DFT results

β-Li3TaO4, platinum substituting for lithium (Pt_{Li}) (site 3 of 3), site fraction 1/12
functional: BEEF-vdW
remark: doubtful
theoretical widest gap near the Fermi level: 0.646 eV
experiment: undoped Li3TaO4 (C2/c): smallest direct gap = 4.85 eV (diffuse reflectance)

BaMg3Ga2 [C2/m], (110) surface, 8.8 Å film
functional: HSE03
density of states within about 0.2 eV of the Fermi level: 0.565 states/eV per atom

TiCu3Zn4 [P4/mmm], Li substituting for Cu (site 3 of 3), 1 in 12
functional: BEEF-vdW
remark: doubtful: it includes the strain energy of another functional's geometry
substitution energy: -0.48 eV

Sr-Bi compound Sr3Bi2 [P-3m1, #164]
functional: HSE
theoretical widest gap near the Fermi level: 0.642 eV
theoretical gap between filled and empty levels: 0.642 eV

rock-salt PbSe [Fm-3m], Zn substituting for Pb, 1 in 16
functional: DSH
theoretical widest gap near the Fermi level: 0.646 eV
theoretical gap between filled and empty levels: 0.646 eV
experiment: undoped PbSe (Fm-3m): band gap = 0.27 eV (powder, diffuse reflectance)

Rh3Sn [Pm-3m], Zn substituting for Sn, 25% Zn
functional: r²SCAN
lattice constant a: 3.893 Å
mean distance from the doped site to its 12 nearest neighbours: 2.727 Å
change in volume per atom: -2.275 %

TaVMn2Ir2Al2 [P-4m2, #115], neutral aluminum on the manganese site (Al_{Mn}), 32-atom simulation cell
functional: MS-PBEl
density of states within about 0.4 eV of the Fermi level: 0.484 states/eV per atom

Y2Co2Ga [P4/mbm], neutral Ga vacancy, 30-atom cell
functional: GGA-PBEsol
remark: doubtful: it relaxed to a cell whose proportions differ from the given one's by over 8%
density of states within about 0.4 eV of the Fermi level: 0.940 states/eV per atom
spin polarisation near the Fermi level: -8.26 %
net spin moment of the cell: 3.193 μB
largest spin moment on one atom: 0.397 μB

Ni-Cu compound Ni2Cu [C2/c, #15], (001) surface, 10.1-Å-thick slab
functional: r²SCAN
remark: doubtful
work function: 4.89 eV

SnS [P212121], (010) surface, 14.8 Å film
functional: r²SCAN
surface energy: 0.33 J/m²

SrPdAuSi2 [I-4m2], (100) surface, 8.7 Å film
functional: GAM
density of states within about 0.2 eV of the Fermi level: 0.556 states/eV per atom

Cd2ZnWO6 [P21/c], (010) surface, 11.0 Å film
functional: GGA-PBEsol
theoretical smallest direct gap: 2.290 eV